{"compound": "MgZn2S2Se", "space_group": "#156", "system": "at 2 GPa", "method": "r2SCAN+D4", "volume [Å³ per atom]": 20.8}
{"compound": "Fe3C", "space_group": "Pnma", "method": "PET-OMat-S (machine-learned potential)", "volume [Å³ per atom]": 9.4, "experimental value": "volume = 9.67 Å³/atom (100 K, diffraction)"}
{"compound": "CoPtCu", "space_group": "#156", "system": "+1.5% biaxial strain in the (0001) plane", "method": "PET-OMat-S (machine-learned potential)", "volume [Å³ per atom]": 13.4}
{"compound": "In7AlAs8", "space_group": "#111", "method": "PBE+D3(BJ)", "volume [Å³ per atom]": 28.2}
{"compound": "Ba2ZrTiO6", "space_group": "#123", "system": "started as Pmm2", "method": "DFT (r2SCAN)", "volume [Å³ per atom]": 13.8}
{"compound": "InGaO3", "space_group": "#146", "system": "R3 order with 88% unlike pairs", "method": "SevenNet-l3i5+D3(BJ) (machine-learned potential)", "volume [Å³ per atom]": 11.4, "experimental value": "InGaO3 (P63/mmc): volume = 11.42 Å³/atom (diffraction)"}
{"compound": "MgCdTe2", "space_group": "#122", "method": "DFT-PBEsol", "volume [Å³ per atom]": 33.7}
{"compound": "NaMgF3", "space_group": "Pm-3m", "method": "PET-MAD-S 1.6 (machine-learned potential)", "volume [Å³ per atom]": 11.7, "experimental value": "NaMgF3 (Pnma): volume = 11.15 Å³/atom (50 K, diffraction)"}
{"compound": "Na2Mg5Sn3", "space_group": "I4/mmm", "system": "+1.5% biaxial strain in the (001) plane", "method": "MACE-MPA-0 (machine-learned potential)", "volume [Å³ per atom]": 26.5}
{"compound": "Se", "space_group": "#152", "method": "PBE+D3", "volume [Å³ per atom]": 25.7, "experimental value": "volume = 27.26 Å³/atom (diffraction)"}
{"compound": "Al3As2Sb", "space_group": "#44", "system": "-1% biaxial strain in the (001) plane", "method": "DFT-PBEsol", "volume [Å³ per atom]": 24.7}
{"compound": "InScO3", "space_group": "#194", "system": "-0.75% biaxial strain in the (0001) plane", "method": "DFT-PBEsol", "volume [Å³ per atom]": 12.6}
{"compound": "K5CuSe3", "space_group": "#189", "system": "+0.75% biaxial strain in the (0001) plane", "method": "PET-OMat-S (machine-learned potential)", "volume [Å³ per atom]": 36.9}
{"compound": "Co2HfGa2", "space_group": "#139", "method": "DFT-PBEsol", "volume [Å³ per atom]": 14.2}
{"compound": "B2NSb", "space_group": "#156", "method": "DFT-PBEsol", "volume [Å³ per atom]": 11.8}
{"compound": "γ-GaSe", "space_group": "R3m", "method": "PET-OMAD-S+D3(BJ) (machine-learned potential)", "volume [Å³ per atom]": 22.9, "experimental value": "GaSe (P63/mmc): volume = 24.13 Å³/atom (diffraction)"}